First-principles data

[r²SCAN] LaCoGe [P4/nmm], no spin: density ρ = 7.25 g/cm3, atomization energy per atom = 4.72 eV atom⁻¹, DOS(E_F) = 0.73 per eV per atom
[r2SCAN+U] manganese pyroarsenate (Mn2As2O7) [C2/m]: magnetic moment per atom = 0.00 Bohr magnetons per atom
[r²SCAN] Cd2HgGd [Cmcm], (041) face: work function Φ = 3.82 eV
[r²SCAN] Ru3Cr [P63/mmc], (10-10) face: surface formation energy = 2.69 J/m²
[RPBE] copper germanium telluride (Cu2GeTe3) [Imm2], (101) face (remark: relaxed again to a volume 9% larger than its try's): adsorption energy of OOH calculated with the RPBE functional = 3.46 eV
[r²SCAN] TiOsCu [P63/mmc]: bulk modulus K = 238 GPa
[HSE06] cadmium polonide (CdPo) [F-43m]: enthalpy of formation = -0.41 eV atom⁻¹
[r²SCAN] CuSbF6 [Fm-3m]: density ρ = 3.79 g/cm3, energy above the lowest-energy combination of other phases = 62 meV/atom, atomization energy per atom = 3.64 eV atom⁻¹
[r²SCAN] β-magnesium silicide, no spin: volume per atom = 21.2 Å3/atom; vs expt.: Mg2Si (Fm-3m): volume = 21.34 Å³/atom (diffraction)
[r²SCAN] Ag2Mg7 [P-3m1]: density ρ = 3.53 g/cm3, energy above the lowest-energy combination of other phases = 41 meV/atom, atomization energy per atom = 2.05 eV atom⁻¹, DOS(E_F) = 0.29 per eV per atom
[r2SCAN+rVV10] CdIn2Se4 [I-42m], neutral In vacancy: vacancy-induced change in total magnetic moment = 1 Bohr magnetons
[r²SCAN] AlLa2N3 [C2/c]: bulk modulus K = 134 GPa